## monoclinic ZrO2 (P21/c, #14), niobium replacing zirconium, 25% Nb-doped
B3LYP results
theoretical widest gap near the Fermi level: 3.001 eV
theoretical gap between filled and empty levels: 1.856 eV
net spin moment of the cell: 1 μB
largest spin moment on one atom: 0.806 μB
experimental value: undoped ZrO2 (monoclinic, P21/c): band gap 5.83 eV (direct)

## GeSiN2O (P21, #4), boron replacing silicon, 25% B-doped
HSE03 results
theoretical widest gap near the Fermi level: 4.045 eV
theoretical gap between filled and empty levels: 0.076 eV
net spin moment of the cell: 1 μB
largest spin moment on one atom: 0.402 μB

## HfZr2TiO8 (I-4, #82), neutral oxygen vacancy (3-fold site), 24-atom simulation cell
HSEsol results
theoretical widest gap near the Fermi level: 2.984 eV
theoretical gap between filled and empty levels: 1.346 eV

## In2AlPAs2 (Cm, #8)
optB86b-vdW results
theoretical widest gap near the Fermi level: 0.500 eV
theoretical gap between filled and empty levels: 0.500 eV

## wolframite InTaO4 (P2/c, #13), neutral indium-on-tantalum antisite defect, 24-atom simulation cell
PBE0 results
theoretical widest gap near the Fermi level: 3.773 eV
theoretical gap between filled and empty levels: 1.582 eV
net spin moment of the cell: 2 μB
largest spin moment on one atom: 0.673 μB

## Pb5S4Se (C2/m), neutral S vacancy (site 2 of 2), 30-atom cell
PBEsol results
remark: doubtful: the k-points may have missed a band edge, or a crossing of bands
theoretical widest gap near the Fermi level: 0.656 eV

## Ga3P2As (Imm2, #44), neutral gallium-on-arsenic antisite defect, 30-atom simulation cell
PBEsol results
theoretical widest gap near the Fermi level: 0.864 eV
theoretical gap between filled and empty levels: 0.000 eV

## ordered In0.5Ga0.5N (Pmc21, #26)
HSE06@PBE results
theoretical widest gap near the Fermi level: 1.561 eV
theoretical gap between filled and empty levels: 1.561 eV
experimental value: In0.5Ga0.5N (alloy, wurtzite, P63mc): band gap 1.75 eV (film, 295 K, optical absorption)

## SbPbBiO6 (P312, #149), neutral antimony interstitial, 27-atom simulation cell
rSCAN results
theoretical widest gap near the Fermi level: 2.663 eV
theoretical gap between filled and empty levels: 0.000 eV

## W3MoS5Se3 (Cm, #8), neutral sulfur vacancy (site 3 of 5), 24-atom simulation cell
HSE06 results
theoretical widest gap near the Fermi level: 1.081 eV
theoretical gap between filled and empty levels: 1.081 eV

## ordered Al0.75In0.25N (Pm-3m, #221), neutral aluminum vacancy, 32-atom simulation cell
LDA results
theoretical widest gap near the Fermi level: 2.131 eV
theoretical gap between filled and empty levels: 0.000 eV

## t-HfO2, biaxially strained by -3% in the (001) plane
WC results
theoretical widest gap near the Fermi level: 4.616 eV
theoretical gap between filled and empty levels: 4.616 eV
experimental value: HfO2 (phase not stated): band gap 6.0 eV (gate oxide)

## InGa2AlO6 (R3, #146), germanium replacing aluminum, on 1 of 4 sublattice sites
r2SCAN results
theoretical widest gap near the Fermi level: 2.936 eV
theoretical gap between filled and empty levels: 0.000 eV

## GeSe2 (I-42d, #122), neutral oxygen interstitial, 24-atom simulation cell
vdW-DF-cx results
theoretical widest gap near the Fermi level: 1.457 eV
theoretical gap between filled and empty levels: 1.457 eV
experimental value: undoped GeSe2 (amorphous): optical gap 2.24 eV (298 K, approximate)

## ordered Mg0.5Zn0.5O (P3m1, #156), biaxially strained by +0.8% in the (0001) plane
rSCAN results
theoretical widest gap near the Fermi level: 2.213 eV
theoretical gap between filled and empty levels: 2.213 eV
experimental value: Mg0.5Zn0.5O (alloy, P63mc): band gap 4.5 eV (film)

## ordered Al0.5Ga0.5N (R-3m, #166), germanium replacing gallium, 12.5% Ge-doped
LDA results
theoretical widest gap near the Fermi level: 0.973 eV
theoretical gap between filled and empty levels: 0.000 eV